First-principles data

Formula & Symmetry & System & Method & Result & experimental value \\
\hline
La2YAlO6 & P4/mmm & - & PBE & volumetric mass density 5.958 g/cm³; mean nearest-neighbour (NN) spacing 2.126 Å; a-axis length 4.143 Å; cell parameter along the c axis 7.953 Å; average nearest-neighbor distance at the 6-coordinate Y site 2.113 Å & - \\
cubic Cu$_3$N & - & -1.2% uniaxial strain along [001] & PBEsol & volumetric mass density 6.311 g/cm³; mean nearest-neighbour (NN) spacing 1.884 Å; d$_{min}$(N–first shell) 1.870 Å; distance from nitrogen to the furthest atom in its first coordination sphere 1.897 Å; average strain perpendicular to the loading direction 0.218 % & unstrained Cu3N (Pm-3m): density 5.84 g/cm³ (298 K) \\
NaTlH4N2 & Pm & at 3 GPa & LDA & volumetric mass density 5.400 g/cm³; mean nearest-neighbour (NN) spacing 1.359 Å; average nearest-neighbor distance at the 12-coordinate Tl site 2.765 Å & - \\
sudovikovite (PtSe$_2$) & - & - & r2SCAN+rVV10 & volumetric mass density 9.196 g/cm³; mean nearest-neighbour (NN) spacing 2.518 Å; a-axis length 3.734 Å; cell parameter along the c axis 5.279 Å; average nearest-neighbor distance at the 3-coordinate Se site 2.518 Å & density 9.53 g/cm³, a = 3.728, c = 5.081 Å (Cd(OH)2 type, 293 K, X-ray powder diffraction) \\
HgRbSe & Cmcm, no. 63 & - & PBE & volumetric mass density 5.578 g/cm³; mean nearest-neighbour (NN) spacing 3.096 Å; a-axis length 6.720 Å; cell length b 9.070 Å; cell parameter along the c axis 7.132 Å; average nearest-neighbor distance at the 2-coordinate Hg site 2.894 Å & - \\
HfPbS$_6$Ti$_2$ & P4/mmm, no. 123 & - & PBEsol & volumetric mass density 5.780 g/cm³; mean nearest-neighbour (NN) spacing 2.511 Å; a-axis length 4.403 Å; cell parameter along the c axis 9.983 Å; average nearest-neighbor distance at the 12-coordinate Hf site 2.912 Å & - \\
Se$_4$WZr & P3m1, no. 156 & - & r2SCAN+rVV10 & volumetric mass density 7.053 g/cm³; mean nearest-neighbour (NN) spacing 2.615 Å; a-axis length 3.579 Å; cell parameter along the c axis 12.54 Å; average nearest-neighbor distance at the 6-coordinate Zr site 2.653 Å & - \\
MgCaO2 & Pmn21 & - & PBEsol & volumetric mass density 2.958 g/cm³; mean nearest-neighbour (NN) spacing 2.081 Å; a-axis length 3.640 Å; cell length b 6.515 Å; cell parameter along the c axis 4.563 Å; average nearest-neighbor distance at the 4-coordinate Ca site 2.266 Å & - \\
zinc-blende AsGa & F$\bar{4}$3m, no. 216 & - & PBEsol & volumetric mass density 5.295 g/cm³; mean nearest-neighbour (NN) spacing 2.451 Å; a-axis length 5.661 Å; average nearest-neighbor distance at the 4-coordinate As site 2.451 Å & density 5.31 g/cm³ (zincblende, 300 K), a = 5.652 Å (zinc blende) \\
MnZn & Pm-3m & - & PBEsol & volumetric mass density 7.852 g/cm³; mean nearest-neighbour (NN) spacing 2.547 Å; a-axis length 2.941 Å; average nearest-neighbor distance at the 8-coordinate Mn site 2.547 Å & a = 3.07 Å (diffraction) \\
Fe$_2$Ni$_3$ & I4/mmm, no. 139 & - & PBE & volumetric mass density 8.340 g/cm³; mean nearest-neighbour (NN) spacing 2.442 Å; a-axis length 2.970 Å; cell parameter along the c axis 13.00 Å; average first-shell bond length around the Ni site 2.595 Å & - \\
CdLi$_2$Pd & Fm$\bar{3}$m, no. 225 & - & LDA & volumetric mass density 6.957 g/cm³; mean nearest-neighbour (NN) spacing 2.623 Å; a-axis length 6.057 Å; average nearest-neighbor distance at the 8-coordinate Cd site 2.623 Å & - \\
HfS2 & P21/c & - & PBE & volumetric mass density 6.599 g/cm³; mean nearest-neighbour (NN) spacing 2.534 Å; a-axis length 6.119 Å; cell length b 6.351 Å; cell parameter along the c axis 6.372 Å; β (conventional cell) 99.59 deg & HfS2 (P-3m1): density 6.03 g/cm³ \\
Pb$_7$S$_2$Se$_5$ & R$\bar{3}$m, no. 166 & - & PBE & volumetric mass density 7.768 g/cm³; mean nearest-neighbour (NN) spacing 3.066 Å; a-axis length 4.352 Å; cell parameter along the c axis 74.64 Å; average nearest-neighbor distance at the 6-coordinate Pb site 3.078 Å & - \\
Li$_3$Ni$_2$O$_6$Sb & C2/m, no. 12 & C2/m order with 56% unlike pairs & PBE & volumetric mass density 5.085 g/cm³; mean nearest-neighbour (NN) spacing 2.018 Å; a-axis length 9.921 Å; cell length b 9.098 Å; cell parameter along the c axis 5.236 Å; β (conventional cell) 100.3 deg & Li3Ni2O6Sb (C2/m): a = 5.183, b = 8.968, c = 5.158 Å (powder, X-ray diffraction, on the paper's own axes) \\
LuTaO4 & Cmmm & - & PBEsol & volumetric mass density 9.111 g/cm³; mean nearest-neighbour (NN) spacing 2.015 Å; a-axis length 6.846 Å; cell length b 7.022 Å; cell parameter along the c axis 3.184 Å; average nearest-neighbor distance at the 6-coordinate Lu site 2.193 Å & LuTaO4 (phase not stated): density 9.75 g/cm³ \\
Al$_4$As$_3$Sb & P$\bar{4}$3m, no. 215 & - & PBE & volumetric mass density 3.763 g/cm³; mean nearest-neighbour (NN) spacing 2.521 Å; a-axis length 5.853 Å; average nearest-neighbor distance at the 4-coordinate Al site 2.536 Å & - \\
ZnSnSSe & P3m1 & - & PBEsol & volumetric mass density 4.911 g/cm³; mean nearest-neighbour (NN) spacing 2.484 Å; a-axis length 3.855 Å; average nearest-neighbor distance at the 3-coordinate Zn site 2.275 Å & - \\
CaO$_6$Zn$_5$ & R3, no. 146 & - & PBEsol & volumetric mass density 5.112 g/cm³; mean nearest-neighbour (NN) spacing 1.988 Å; a-axis length 5.787 Å; cell parameter along the c axis 15.56 Å; average nearest-neighbor distance at the 4-coordinate Ca site 2.214 Å & - \\
AgCl$_2$Cs & P$\bar{3}$m1, no. 164 & - & r2SCAN & volumetric mass density 4.371 g/cm³; mean nearest-neighbour (NN) spacing 2.979 Å; a-axis length 4.244 Å; cell parameter along the c axis 7.589 Å; average nearest-neighbor distance at the 8-coordinate Cs site 3.504 Å & - \\
GaSb & Cmcm, no. 63 & at 2 GPa & r2SCAN & volumetric mass density 6.912 g/cm³; mean nearest-neighbour (NN) spacing 2.793 Å; min. NN distance for Ga 2.793 Å & GaSb (cubic, F-43m) at ambient pressure: density 5.61 g/cm³ \\
Br$_3$Cs$_2$F$_3$GaTl & R3m, no. 160 & - & PBE & volumetric mass density 4.746 g/cm³; mean nearest-neighbour (NN) spacing 2.672 Å; a-axis length 7.436 Å; cell parameter along the c axis 18.34 Å; average first-shell bond length around the Br site 2.750 Å & - \\
NbReS2Se2 & P3m1 & - & PBE+D3(BJ) & volumetric mass density 7.358 g/cm³; mean nearest-neighbour (NN) spacing 2.465 Å; a-axis length 3.312 Å; cell parameter along the c axis 11.91 Å; average nearest-neighbor distance at the 6-coordinate Nb site 2.516 Å & - \\
BiLiO$_6$Zr$_2$ & P4/mmm, no. 123 & - & PBE & volumetric mass density 5.839 g/cm³; mean nearest-neighbour (NN) spacing 2.223 Å; a-axis length 4.109 Å; cell parameter along the c axis 8.325 Å; average nearest-neighbor distance at the 6-coordinate Zr site 2.076 Å & - \\